Computed values

According to DFT (r2SCAN), Ba2NiTeO6 (space group R-3m, no. 166) has a magnetic moment of 0.00 μB per atom.
According to DFT (PBEsol), Sr4MoFe3O12 (space group P4/mmm) (+3% uniaxial strain along [100]) has a magnetic moment of 0.51 μB per atom.
According to DFT (LDA), Mn2Ir4HgGe (space group R-3m, no. 166) (biaxially strained by +3% in the (0001) plane, cell otherwise fixed) has a magnetic moment of 1.02 μB per atom.
At the DFT (LDA) level, MnFePtNi (space group Pmmm, no. 47) (under biaxial strain of +2.4% in the (001) plane) shows a magnetic moment of 0.00 μB per atom.
At the DFT (PBEsol) level, FeNi3B2 (space group Fmm2, no. 42) (under uniaxial strain of +1% in the [010] direction) (remark: not the ground state) shows a magnetic moment of 0.32 μB per atom.
According to r2SCAN+rVV10, WV3Se7Te (space group P3m1, no. 156) (in the unit cell of WMo3Se7Te) has a magnetic moment of 0.25 μB per atom.
According to DFT (PBE), Ta6Co16GeSi6 (space group Fm-3m, no. 225) has a magnetic moment of 0.00 μB per atom.
According to DFT (PBE), Ta2CrC3 (space group Immm, no. 71) has a magnetic moment of 0.37 μB per atom.
At the DFT (PBE) level, V9CoC6 (space group I4/m) shows a magnetic moment of 0.00 μB per atom.
According to WC, CuAu-type NiPt has a magnetic moment of 0.48 μB per atom. In experiments on NiPt (disordered, Fm-3m), the saturation moment per atom is 0.25 μB (disordered, vibrating sample magnetometer).
According to DFT (PBE), CdMn2Te3 (space group P3m1, no. 156) (+2% [0001] uniaxial strain, lateral dimensions fixed) has a magnetic moment of 0.00 μB per atom.
At the DFT (r2SCAN) level, MoCoNi (space group P3m1, no. 156) (remark: doubtful) shows a magnetic moment of 0.66 μB per atom.
According to DFT (r2SCAN), HfVSn2S8 (space group C2/m, no. 12) (in the unit cell of TiVSn2S8) has a magnetic moment of 0.09 μB per atom.
According to DFT (PBE), Bi2MnAlO6 (space group P4/mmm, no. 123) (under 8 GPa pressure) has a magnetic moment of 0.36 μB per atom.
At the DFT (LDA) level, TiVO4 (space group Pc, no. 7) (under +3.38% shear between [001] and [010]) shows a magnetic moment of 0.16 μB per atom.
According to DFT (PBE), FeZnTe2 (space group P-4m2, no. 115) (under uniaxial strain of +3.6% in the [110] direction) has a magnetic moment of 0.00 μB per atom.
According to DFT (r2SCAN), Heusler VMn2Al (space group Fm-3m, no. 225) (remark: doubtful) has a magnetic moment of 1.05 μB per atom. In the lab, VMn2Al (Fm-3m) shows a saturation moment per atom of 0.455 μB (L2_1).
At the DFT (r2SCAN) level, Mn3Co2Ni7 (space group P2/m) (+1.6% biaxial strain in the (001) plane) shows a magnetic moment of 1.57 μB per atom.
According to DFT (r2SCAN), CsMnV2O7 (space group P2/c, no. 13) has a magnetic moment of 0.36 μB per atom.
According to DFT (PBEsol), MnZn3 (space group Pm-3m, no. 221) (remark: not the ground state) has a magnetic moment of 0.60 μB per atom.
At the revPBE level, Ru3Co3Al2 (space group P-6m2, no. 187) shows a magnetic moment of 0.55 μB per atom.
According to DFT (PBE), a sheet of Fe2SbPSe6 (in the unit cell of Mn2SbPSe6) has a magnetic moment of 0.20 μB per atom.
According to DFT (LDA), fcc nickel has a magnetic moment of 0.61 μB per atom. Experimentally, it has a saturation moment per atom of 0.616 μB.
At the TPSS level, LaYFe2O6 (space group P4/mmm) shows a magnetic moment of 0.57 μB per atom.
At the DFT (PBEsol) level, MnFePtCo (space group Pmmm, no. 47) (biaxially strained by +1% in the (100) plane, cell otherwise fixed) shows a magnetic moment of 0.00 μB per atom.
According to DFT (r2SCAN), Ca3FeGe2O8 (space group C2/c, no. 15) has a magnetic moment of 0.29 μB per atom.
According to DFT (PBE), a sheet of manganese thiophosphate (remark: not the ground state) has a magnetic moment of 1.00 μB per atom.
According to DFT (PBE), PtFeCo3Ni3 (space group P4mm) has a magnetic moment of 1.27 μB per atom.
According to RPBE, a sheet of FeCoO4 (in-plane εxx = εyy = +2%) has a magnetic moment of 0.46 μB per atom.
According to DFT (r2SCAN), Heusler Co2MnGa has a magnetic moment of 1.10 μB per atom. Measurements on Co2MnGa (Fm-3m) find a saturation moment per atom of 1 μB (cubic Heusler).
According to DFT (r2SCAN), a sheet of Cr4S3OBr4 has a magnetic moment of 1.00 μB per atom.
According to DFT (PBEsol), RuCo3GeSi3 (space group R3) (-1.5% biaxial strain in the (0001) plane) has a magnetic moment of 0.11 μB per atom.